Simulation summary

vdW-DF2 gives In substituting for Au (site 2 of 3) in Ca2Au4AgAl3 (C222) (1 in 12) a density of states within about 0.4 eV of the Fermi level of 0.429 states/eV per atom.

PBEsol predicts that Sc substituting for Ti in rock-salt TiN (Fm-3m) (6.25% Sc) has a density of states within about 0.4 eV of the Fermi level of 0.386 states/eV per atom.

r2SCAN gives Heusler TiCo2Al (Fm-3m) a density of states within about 0.4 eV of the Fermi level of 0.347 states/eV per atom, a spin polarisation near the Fermi level of 85.23 % and a largest spin moment on one atom of 0.818 μB. Measurements on it find an ordered moment of 0.35 μB (for Co).

HSE06 predicts that Sn at the In position (4-fold site) in CaIn5O8 (F-43m) (1 in 20) has a density of states within about 0.4 eV of the Fermi level of 0.071 states/eV per atom.

r2SCAN predicts that Sc substituting for Zr (site 2 of 2) in ZrMoN2 (R-3) (1 in 12) has a density of states within about 0.4 eV of the Fermi level of 0.307 states/eV per atom.

SOGGA11 predicts that Zr3Co8In (P3m1) has a density of states within about 0.4 eV of the Fermi level of 1.329 states/eV per atom, a spin polarisation near the Fermi level of -15.66 % and a largest spin moment on one atom of 0.541 μB.

mBEEF gives a neutral missing Mg atom in Mg2Pt5Cu (I4/mmm) (32-atom cell) a density of states within about 0.4 eV of the Fermi level of 0.648 states/eV per atom.

TASK gives fcc cobalt a density of states within about 0.4 eV of the Fermi level of 0.857 states/eV per atom, a spin polarisation near the Fermi level of -73.62 % and a largest spin moment on one atom of 1.836 μB. In the lab, Co (cubic close-packed (fcc), nanocrystalline, Fm-3m) shows an ordered moment of 1.8 μB (film, 21.6 nm, for Co, 300 K, SQUID magnetometry).